Simulation summary

compound  space group  case  functional  remark  result  experiment
WSSe  P3m1  sheet, 3 layers  MS2  doubtful  electron affinity (EA) 4.0 eV  -
CsCdI2Br  P4/mmm, tetragonal  -  HSE06  doubtful: it includes the strain energy of another functional's geometry  ΔH_mix relative to CsCdBr3 (Pm-3m) and CsCdI3 (Pm-3m) 5.358 meV/atom  -
Ni6CuIn2Au3 intermetallic  Pmm2, orthorhombic  -  PBEsol  -  crystal density 11.12 g/cm3; mean nearest-neighbour (NN) spacing 2.478 Å; unit cell dimension a 4.255 Å; length of lattice vector b 4.994 Å; unit cell dimension c 8.686 Å; average distance from In to its 6 nearest neighbors 2.553 Å  -
NiAs-type MoN(10-10)  P6_3/mmc, hexagonal  7.5 Å slab  PET-MAD-S 1.6 (machine-learned potential)  -  surface energy per unit area 1.6 J/m^2  -
ZrCuSiAs  P4/nmm, tetragonal  -  optB86b-vdW  -  near-Fermi-level density of states (DOS, window half-width ≈ 0.2 eV) 0.183 states/eV per atom  -
CdZn2Te3  P3m1  neutral Zn-on-Cd antisite, 24-atom cell, from the pure elements  vdW-DF-C09  doubtful: it includes the strain energy of another functional's geometry  E_form -0.1 eV  -
InTe (indium telluride)  I4/mcm, tetragonal  (101) face, 10.8 Å slab  HSEsol  doubtful: the gap is so narrow that the bands may be crossed or inverted  calculated energy gap 0.1 eV  bulk InTe (I4/mcm): band gap 0.22 eV (polycrystal, optical absorption)
Tl3Cl2I  P-6m2, hexagonal  neutral vacant Tl site (Vac_Tl) (7-fold site), 24-atom cell, chemical potentials of the pure elements  LDA  doubtful: it includes the strain energy of another functional's geometry  E_form 1.9 eV  -